DFT results

| Compound | Space group | System | Functional | Remark | Result | lab value |
|---|---|---|---|---|---|---|
| Ga$_{3}$InSe$_{4}$ | #8 | +1.5% uniaxial strain parallel to [100] | PBE+D3(BJ) | - | hole mass (harmonic mean over directions) 0.204 m_e; energy relative to the unstrained cell 0.431 meV/atom; uniaxial stress, positive in tension 0.422 GPa | - |
| MnNaO$_{2}$ | #2 | - | DFT (LDA) | - | largest spin moment on one atom 3.725 μB | ordered moment 2.92 μB (for Mn, neutron powder diffraction) |
| Ga$_{3}$Te$_{4}$Y | #97 | - | SevenNet-0 (machine-learned potential) | - | formation energy -0.52 eV/atom | - |
| Ni$_{3}$Ta | #59 | - | SCAN | - | computed band gap 0.00 eV | - |
| AgAlO$_{12}$Sb$_{4}$ | #10 | +6.75% shear deformation between [100] and [010] | PW91 | - | computed band gap 0.00 eV | - |
| Ge$_{8}$S$_{2}$Se$_{5}$Te | #6 | uniaxial [100] strain of +2%, laterally clamped | DFT-r2SCAN | doubtful: the result may have an error that comes from the set-up or the analysis | mean electron effective mass 0.29 m_e | - |
| AlBN$_{2}$ | #8 | - | DFT (LDA) | - | computed band gap 0.00 eV | - |
| NaNbS$_{3}$ | #161 | - | GW (G0W0 from PBE) | - | computed band gap 1.36 eV | - |
| BaO$_{6}$SrZr$_{2}$ | #38 | (001) in-plane biaxial strain of +2.4% | DFT-PBEsol | - | lattice constant a 8.508 Å; lattice constant b 6.018 Å; lattice constant c 5.787 Å; density 5.642 g/cm³; mean distance to the nearest neighbour 2.234 Å; shortest distance from Zr to its first shell of neighbours 2.075 Å | - |
| K2Li2AsBr | R3m | at 1 GPa | DFT (LDA) | - | volume 28.9 Å³/atom | - |
| Mg$_{2}$STe | #156 | (11$\bar{2}$0) in-plane biaxial strain of +1.2% | GW (G0W0 from PBE) | - | computed smallest direct gap 2.538 eV | - |
| tetragonal O$_{3}$W | #130 | +3.6% biaxial strain parallel to (001), zero out-of-plane strain | DFT-r2SCAN | - | mean distance to the nearest neighbour 1.835 Å; shortest distance from W to its first shell of neighbours 1.744 Å; longest distance from W to its first shell of neighbours 1.927 Å | - |
| Ba$_{2}$O$_{6}$TiZr | #25 | (001) in-plane biaxial strain of +3% | DFT-PBE | - | lattice constant a 4.263 Å; lattice constant b 8.432 Å; lattice constant c 4.126 Å; density 5.707 g/cm³; mean distance to the nearest neighbour 2.176 Å; shortest distance from Ti to its first shell of neighbours 1.818 Å | - |
| YAlO3 | R-3c | - | DFT-HSE06 | - | computed band gap 6.82 eV | - |
| Co$_{4}$Hf$_{3}$Ni$_{2}$Si$_{6}$ | #22 | (001) in-plane biaxial strain of -0.5% | DFT-PBE | - | computed band gap 0.00 eV | - |
| Ta2O5 | Cm | +1.5% shear strain between [100] and [010] | DFT-r2SCAN | - | mean electron effective mass 2.31 m_e | - |
| AlCuNb$_{2}$ | #47 | - | DFT-PBEsol | - | formation energy -0.12 eV/atom | - |
| BiGe$_{2}$SbTe$_{5}$ | #8 | - | DFT-PBEsol | - | shortest distance from Te to its first shell of neighbours 2.734 Å; longest distance from Te to its first shell of neighbours 3.251 Å | - |
| InSe | - | ultrathin sheet, both in-plane lattice constants changed by +1% | DFT-HSE06 | - | electron affinity 4.39 eV | - |
| spinel O$_{4}$Rh$_{2}$Zn | - | (001) in-plane biaxial strain of -2% | CHGNet 0.3.0 (machine-learned potential) | - | energy relative to the unstrained cell 3.928 meV/atom; mean in-plane stress, positive in tension -2.799 GPa | - |
| C14 Mn$_{2}$Ta | - | - | DFT-PBEsol | - | lowest optical phonon at the zone centre (negative if imaginary) 78.94 cm⁻¹ | - |
| Mn$_{2}$O$_{8}$Sr$_{3}$ | #166 | - | DFT-r2SCAN | - | volume 13.8 Å³/atom | - |
| AuBr | - | ultrathin sheet, uniaxial ΔL/L$_{0}$ = +6% along the in-plane direction orthogonal to a shortest lattice vector | DFT-PBEsol | - | energy relative to the unstrained cell 3.955 meV/atom; uniaxial stress, positive in tension 0.522 N/m | - |
| AlAsGaN | #6 | - | PET-OMat-S (machine-learned potential) | without LO-TO splitting | highest zone-center phonon frequency 697 cm-1 | - |